With r2SCAN shifted to the HSE06 gap, we obtain for Bi1 F7 Sn1 (P2_1/c) an energy at which direct absorption first reaches 1 per micrometre of 5.80 eV, a calculated optical absorption onset relative to E_g of 0.32 eV, an energy at which direct absorption first reaches 10 per micrometre of 6.39 eV, an absorption coefficient at 589 nm from direct transitions of 0.00 per μm and an ideal solar cell efficiency for a 0.5 μm thick absorber with direct absorption only of 0.0 %.
With DFT (r2SCAN), we obtain for Co1 Pt2 Sc8 (C2/m) a plasma frequency of 1.72 eV, a root-mean-square Fermi velocity of 1.66 ×10⁵ m/s, a bulk resistivity × electron mean free path of 30.1 ×10⁻¹⁶ Ω m², a minimum unscreened plasma frequency of 1.49 eV, an ω_p,max of 1.84 eV and a ρλ product along the best axis of 27.3 ×10⁻¹⁶ Ω m².
With DFT (r2SCAN), we obtain for Ca2 Ga3 Pt4 Ta1 (P-4m2) a 450 nm reflectance of 49 %, a 550 nm reflectance of 57 %, a 633 nm reflectance of 58 % and a 650 nm reflectance of 57 %.
Calculations on As4 P1 S3 Y8 (R-3m) with DFT (r2SCAN) (remark: metallic, and in good metals electrons carry most of the heat) yield a Pugh's ratio B/G of 1.46, a longitudinal wave speed c_L of 5.74 km s⁻¹, a v_t of 3.44 km s⁻¹, an average speed of sound of 3.80 km s⁻¹, a Debye temp. of 397 K and a glass limit of κ_lat of 0.86 W/(m·K).
With DFT (r2SCAN), we obtain for ZrNi4As2 (P42/mnm) a D(E_F) of 0.74 per eV per atom.
Calculations on C16H13ClOS (Cc) with hybrid DFT (HSE06) yield a calculated smallest direct gap of 2.47 eV and a calculated band gap with SOC of 2.47 eV.
Calculations on Ga4 Mg1 Pt1 (Cmcm) with DFT (r2SCAN) yield a ρλ along the worst axis of 21.2 ×10⁻¹⁶ Ω m².
With DFT (r2SCAN), we obtain for Ge14 P3 Si15 (P1) a Ge 4s projected DOS at the Fermi level (states/eV per Ge atom) of 0.059, a Ge 4p projected DOS at the Fermi level (states/eV per Ge atom) of 0.098, a Si 3p projected DOS at the Fermi level (states/eV per Si atom) of 0.11 and a P 3p projected DOS at the Fermi level (states/eV per P atom) of 0.12.
Calculations on Al2 Co1 Ti1 (P4/mmm) with DFT (r2SCAN) yield an absorption cross section per unit volume of a small sphere in water from 400 to 700 nm of 15 μm²/μm³ and an absorption cross section per unit volume of a small sphere in water from 700 to 1350 nm of 6.4 μm²/μm³.
Calculations on Ni1 O6 Sr2 Te1 (P2_1/c) with r2SCAN+U yield an electron effective mass along [010] of 0.39 m₀, an electron effective mass at 23° from [101] of 0.44 m₀ and an electron effective mass at 12° from [10−1] of 0.45 m₀.
With r2SCAN+U shifted to the HSE06 gap, we obtain for K3Cr3TiO8 (R-3m) a real part of the refractive index at 589 nm with the electric field perpendicular to c of 2.06 and a refractive index at 589 nm for light polarized along c of 1.87.
With DFT (r2SCAN), we obtain for Ba3 Ga2 Zn3 (Cmcm) a wavelength of the dip in reflectivity of 620 nm and a R_min at the reflectivity dip of 43 %.
Calculations on Ca3 Cr2 O12 Ti3 (Ia-3d) with r2SCAN+U yield a dE_g/dP of -4.5 meV/GPa, a calculated derivative of the band gap with respect to ln V of 0.60 eV, a calculated slope of the minimum direct gap vs. ln(V/V_0) of 0.60 eV, a d ln μ/d ln V of the magnetic moment μ of 0.11 and a B of 133 GPa.
With r2SCAN+rVV10, we obtain for Nb2 Ni1 S2 Se4 (C2/m) an occupation n_3d per Ni atom of 8.7, an occupied Ni 3d band center relative to the Fermi level of -1.99 eV, an occupation n_4d per Nb atom of 4.0, an occupation n_4p per Se atom of 4.3, an occupied Se 4p band center relative to the Fermi level of -3.01 eV and an occupation n_3p per S atom of 4.4.
Calculations on C12H14N8S2 (C2/c) with r2SCAN + SOC yield a spin-orbit-induced spin splitting in the valence band of 0.00 meV, a spin-splitting parameter α of the valence band of 0.00 eV Å, a conduction-band spin splitting of 0.00 meV and a CB spin-splitting coefficient α of 0.00 eV Å.
Calculations on Si2 V3 (P4/mbm) with DFT (r2SCAN) yield a real part of the dielectric function at 633 nm of 1.4 and an imaginary dielectric function ε_2(633 nm) of 21.
With DFT (r2SCAN), we obtain for EuMo6S8 (R-3) a cell volume per atom of 18.9 Å³/atom. Experimentally, it has a volume of 18.62 Å³/atom (112 K, diffraction).
Calculations on Au1 Sc1 (P2_1/m) with DFT (r2SCAN) yield a heat of formation of -0.86 eV atom⁻¹. Experimentally, Au1 Sc1 (Pm-3m) has a formation enthalpy of -152 kJ/mol, or -0.789 eV/atom.
Calculations on Sc2TiZnC (P4/mmm) with DFT (r2SCAN) yield an avg. Bader charge (Sc) of 1.54 e, an avg. Bader charge (Ti) of 1.21 e, an avg. Bader charge (Zn) of -1.94 e and an avg. Bader charge (C) of -2.35 e.
With DFT (r2SCAN), we obtain for Mg3 Sr2 Zn2 (C2/m) a compression modulus of 31 GPa.
Calculations on C1 Fe6 W6 (Fd-3m) with r2SCAN + SOC yield a local orbital moment on C for spin quantisation along the a axis of 0.002 Bohr magnetons.
With DFT (r2SCAN), we obtain for Co1 Rh3 Sc4 (Pmmm) a net magnetic moment μ of 0.00 μB per atom.
Calculations on Al2 Au1 La1 (Cmcm) with DFT (r2SCAN) yield an occupation n_5d per La atom of 2.4, an occupied La 5d band center relative to the Fermi level of -2.70 eV, an occupation n_4f per La atom of 0.2, an occupied La 4f band center relative to the Fermi level of -2.16 eV, an occupation n_5d per Au atom of 9.5 and an occupied Au 5d band center relative to the Fermi level of -5.64 eV.
Calculations on Ag4 Zn1 (R-3m) with DFT (r2SCAN) yield a D(E_F) of 0.24 per eV per atom.
With r2SCAN+rVV10, we obtain for Al1 Se1 (R-3m) a closest Al–Se contact distance of 2.45 Å.
Calculations on Cu1 Ga3 Sn4 Sr2 (P-4m2) with DFT (r2SCAN) yield a plasma frequency of 5.04 eV, a root-mean-square Fermi velocity of 9.63 ×10⁵ m/s, a bulk resistivity × electron mean free path of 20.5 ×10⁻¹⁶ Ω m², a minimum unscreened plasma frequency of 1.73 eV, an ω_p,max of 6.05 eV and a ρλ product along the best axis of 14.7 ×10⁻¹⁶ Ω m².
Calculations on Cu1 Ir1 O6 Zn2 (P2_1/c) with DFT (r2SCAN) yield a single-crystal elastic constant C11 of 267 GPa, a single-crystal elastic constant C12 of 149 GPa, a single-crystal elastic constant C13 of 118 GPa, a single-crystal elastic constant C22 of 316 GPa, a single-crystal elastic constant C23 of 119 GPa and a single-crystal elastic constant C33 of 143 GPa.
Calculations on Br1 Cl3 H2 Np2 (Pm) with r2SCAN+rVV10 yield a convex hull distance ΔE_hull of 0.0 meV atom⁻¹, a cohesive energy of 4.30 eV atom⁻¹, a density ρ of 6.30 g/cm³ and a DFT+SOC formation energy of -1.751 eV atom⁻¹.
Calculations on Zr3Mn3Ge2Si (P-62m) with DFT (r2SCAN) yield a closest Mn–Si contact distance of 2.49 Å, a closest Mn–Ge contact distance of 2.64 Å and a closest Zr–Si contact distance of 2.78 Å.
Calculations on Al1 Au3 Ga2 (Pmmn) with DFT (r2SCAN) yield an absolute value of the nuclear quadrupole coupling constant of aluminum of 10.8 MHz and a highest-frequency Al NQR line of 3.23 MHz.
With r2SCAN+rVV10, we obtain for Cs1 K1 Sb1 Tl1 (Amm2) an average electron effective mass of 0.67 m₀.
Calculations on hexagonal Na3Sb (P6_3/mmc) with r2SCAN+rVV10 shifted to the HSE06 gap yield a real part of the refractive index at 589 nm with the electric field perpendicular to c of 3.38 and a refractive index at 589 nm for light polarized along c of 3.53.